Computed values

| Compound | Symmetry | Case | Method | Remark | Work function [eV] | lab value |
|---|---|---|---|---|---|---|
| iridium monosilicide | Pnma | (102) surface, outer planes as cut: Si/Ir/Si/Si at depths of 0.0/0.3/0.4/0.7 Å, axes: 5.6 × 3.3 × 6.3 Å | r2SCAN+rVV10//rev-vdW-DF2 | not checked against measurements | 4.90 | IrSi (Pnma): work function = 5.08 eV (photoemission in UHV) |